{"compound": "CdRhNiIn", "space_group": "F-43m", "method": "hybrid DFT (HSE06)", "volume [Å³/atom]": 15.7}
{"compound": "Al3BP3N", "space_group": "Pmm2", "method": "BEEF-vdW", "volume [Å³/atom]": 15.8}
{"compound": "BaIrRhO6", "space_group": "P312", "method": "DFT (PBEsol)", "volume [Å³/atom]": 14.6}
{"compound": "face-centered cubic Au", "system": "+3% uniaxial strain along [110]", "method": "DFT (r2SCAN)", "volume [Å³/atom]": 17.6, "measured": "unstrained Au (Fm-3m): volume = 16.88 Å³/atom (293 K, diffraction)"}